When H1 O2 Ti1 in No. 31 is calculated with r²SCAN+U, the density is 3.79 g/cm³.
We ran r²SCAN+rVV10 on Cl1 Lu1 S1 in No. 14 and found that its density is 5.88 g/cm³, its energy above competing phases is 30 meV/atom and its cohesive energy is 5.44 eV/atom.
We ran PBEsol on Ni1 Si1 Y1 in No. 62 and found that its net moment is 0.00 μB per atom.
When Pd1 Y1 Zn2 in No. 63 is calculated with r²SCAN, the shear modulus is 24 GPa and the Young's modulus is 67 GPa.
We ran the RPA on formation and cohesion (on PBEsol's orbitals) on chalcopyrite MgSiP2 in No. 122 and found that its formation energy by the RPA is -0.52 eV per atom and its cohesive energy by the RPA is 3.63 eV per atom.
When Nb4O5I10 in C2 is calculated with HSE06+D3, the computed least direct gap is 1.48 eV, the computed band gap with spin-orbit coupling is 1.37 eV, the density is 5.22 g/cm³ and the energy above competing phases is 31 meV/atom.
We ran r²SCAN on Bi2 O5 Sn1 in No. 15 and found that its energy of formation is -1.39 eV per atom.
We ran r²SCAN+rVV10 on CsSrCl3 in R-3 and found that its density is 2.86 g/cm³, its energy above competing phases is 65 meV/atom and its cohesive energy is 3.98 eV/atom.
When Tc2N in P63/mmc is calculated with r²SCAN, the density is 10.44 g/cm³, the energy above competing phases is -27 meV/atom, the cohesive energy is 5.98 eV/atom and the states at Fermi level is 0.46 per eV per atom.
We ran r²SCAN+rVV10 on PbBiTh4N4 in P-3m1 and found that its energy of formation is -1.59 eV per atom.
We ran r²SCAN0 on cubic CaZrF6 in No. 225 and found that its computed band gap is 10.69 eV.
When N2 Na1 Nb1 in No. 166 is calculated with r²SCAN, the volume is 11.9 Å³ per atom.
We ran r²SCAN on Mn1 Se4 Zn3 in No. 215 and found that its energy of formation is -0.86 eV per atom.
When Be1 Hf1 Si1 in No. 194 is calculated with PBE, the energy of formation is -0.65 eV per atom.
When Ni3 Sn2 Y1 in No. 189 is calculated with r²SCAN, the density is 8.06 g/cm³, the energy above competing phases is 6 meV/atom, the cohesive energy is 4.54 eV/atom and the states at Fermi level is 0.61 per eV per atom.
When Mo3 P2 Ta2 W1 in No. 5 is calculated with PBEsol, the states at Fermi level is 0.46 per eV per atom.
We ran r²SCAN+rVV10 on Cl4 Na2 Zn1 in No. 121 and found that its net moment is 0.00 μB per atom.
When F6 Rb2 Sn1 in No. 225 is calculated with PBE0, the computed band gap is 8.79 eV.
In the lab, LiSrGaN2 (C2/m) shows a volume of 13.00 Å³/atom (diffraction). We ran r²SCAN on LiSrGaN2 in P3m1 and found that its volume is 12.8 Å³ per atom.
We ran r²SCAN+U on Br4 Cs1 Mn1 in No. 148 and found that its energy of formation is -1.30 eV per atom.
We ran r²SCAN on Cu1 Sc1 Sr1 Te3 in No. 63 and found that its volume is 28.1 Å³ per atom.
We ran r²SCAN on Cr1 F6 Sn1 in No. 2 and found that its density is 4.13 g/cm³ and its cohesive energy is 4.22 eV/atom.
We ran r²SCAN on CaLuAlO4 in C2 and found that its volume is 11.1 Å³ per atom.
When N3 Ta1 Zn2 in No. 36 is calculated with PBE, the density is 7.57 g/cm³, the energy above competing phases is -28 meV/atom and the cohesive energy is 4.86 eV/atom.
We ran PBE on IrPS in Pmn21 and found that its bulk modulus is 182 GPa.
When AsHBr2 in P21/c is calculated with r²SCAN+D4, the volume is 24.5 Å³ per atom.
When 2H-WSeS in P63mc is calculated with DD-r²SCANH with spin-orbit coupling, the excess of the least direct gap over the band gap by DD-r2SCANH is 0.31 eV.
We ran r²SCAN+rVV10 on I3 Ni1 Rb1 in No. 194 and found that its largest atomic moment is 1.41 μB, its magnetisation is 0.00 T and its lead of parallel spins over the best other order is -25 meV per magnetic atom.
We ran r²SCAN on SrLa3Al8 in R3m and found that its density is 4.41 g/cm³, its energy above competing phases is 8 meV/atom, its cohesive energy is 4.00 eV/atom and its states at Fermi level is 0.65 per eV per atom.
We ran r²SCAN on TcCuAl2 in Fm-3m and found that its density is 6.72 g/cm³, its energy above competing phases is 124 meV/atom, its cohesive energy is 4.63 eV/atom and its states at Fermi level is 0.52 per eV per atom.
When Br1 Mn3 O4 in No. 129 is calculated with PBE, the density is 3.72 g/cm³, the energy above competing phases is 46 meV/atom and the cohesive energy is 4.66 eV/atom.
When Cu1 Fe2 Ge2 in No. 51 is calculated with r²SCAN, the largest atomic moment is 2.37 μB, the magnetisation is 0.00 T, the size of the spin polarisation at Fermi level is 0.0 % and the lead of parallel spins over the best other order is -34 meV per magnetic atom.